Calculations on NaCl-type thallium monoiodide with PBE yield a theoretical bandgap energy of 2.21 eV. Experiment gives TlI (Cmcm) a band gap of 2.87 eV (single crystal, 2 K, polarised reflectance).
With LDA, we obtain for cubic dimagnesium germanide a theoretical bandgap energy of 0.16 eV. Experimentally, Mg2Ge (Fm-3m) has a band gap of 0.54 eV (polycrystal).
With r2SCAN, we obtain for a slab model of the (11-20) surface of LuLa (about 11 Å thick, with Sc for the outermost La) a theoretical bandgap energy of 0.00 eV.
With PBE0@PBE, we obtain for C in Ia-3 a theoretical bandgap energy of 4.31 eV. In experiments on C (diamond, Fd-3m), the band gap is 5.5 eV (bulk).